DFT (r2SCAN) predicts that Ba2Pt (R-3m) has a lattice constant a of 4.590 Å, a lattice constant c of 22.70 Å, a density of 5.650 g/cm³, a mean distance to the nearest neighbour of 3.135 Å and a mean distance from Pt to its 6 nearest neighbours of 3.135 Å. Experimentally, CsI (Fm-3m) has a = 7.66 Å (β, rock-salt). Experimentally, CsI (CsCl type, Pm-3m) has a density of 4.51 g/cm³. DFT (r2SCAN) gives NaCl-type CsI a lattice constant a of 7.793 Å, a density of 3.646 g/cm³, a mean distance to the nearest neighbour of 3.897 Å and a mean distance from I to its 6 nearest neighbours of 3.897 Å. Experiment gives BaO7Te2Zn (Ama2) a = 5.55, b = 15.316, c = 7.31 Å (296 K, diffraction, on the paper's own axes). DFT (r2SCAN) predicts that BaO₇Te₂Zn (Ama2) (at 7.5 gigapascals) has a lattice constant a of 5.511 Å, a lattice constant b of 14.56 Å, a lattice constant c of 7.208 Å, a density of 6.543 g/cm³, a mean distance to the nearest neighbour of 1.970 Å and a shortest distance from Ba to its first shell of neighbours of 2.710 Å. DFT-PBEsol predicts that TiW₃ (C2/m) has a lattice constant a of 5.426 Å, a lattice constant b of 8.950 Å, a lattice constant c of 3.142 Å, a density of 16.00 g/cm³, a mean distance to the nearest neighbour of 2.701 Å and a mean distance from W to its 8 nearest neighbours of 2.718 Å. As measured, unstrained Bi2O11Ti4 (C2/c) has a density of 6.1 g/cm³ (single crystal, pycnometric). hybrid DFT (HSE06) gives Bi₂O₁₁Ti₄ (C2/m) ([010] axis strained uniaxially by +1%) a lattice constant a of 14.67 Å, a lattice constant b of 3.798 Å, a lattice constant c of 10.11 Å, a density of 6.312 g/cm³, a mean distance to the nearest neighbour of 1.936 Å and a shortest distance from Ti to its first shell of neighbours of 1.783 Å. hybrid DFT (HSE06) predicts that Pb₄S₂SeTe (I4̄m2) (at 1.5 gigapascals) has a lattice constant a of 6.134 Å, a lattice constant c of 12.17 Å, a density of 7.971 g/cm³, a mean distance to the nearest neighbour of 2.956 Å, a shortest distance from Se to its first shell of neighbours of 3.072 Å and a longest distance from Se to its first shell of neighbours of 3.128 Å. DFT (r2SCAN) predicts that Au₂HPS₄ (P1) ((001) plane strained biaxially by +1%) has a lattice constant a of 6.218 Å, a lattice constant b of 6.231 Å, a lattice constant c of 6.310 Å, a density of 4.718 g/cm³, a mean distance to the nearest neighbour of 1.944 Å and a shortest distance from H to its first shell of neighbours of 1.351 Å. DFT (r2SCAN) gives Ir₇NiTa₄ (C2/m) ((001) plane strained biaxially by -2%) a lattice constant a of 7.713 Å, a lattice constant b of 7.457 Å, a lattice constant c of 6.412 Å, a density of 20.09 g/cm³, a mean distance to the nearest neighbour of 2.668 Å and a shortest distance from Ni to its first shell of neighbours of 2.682 Å.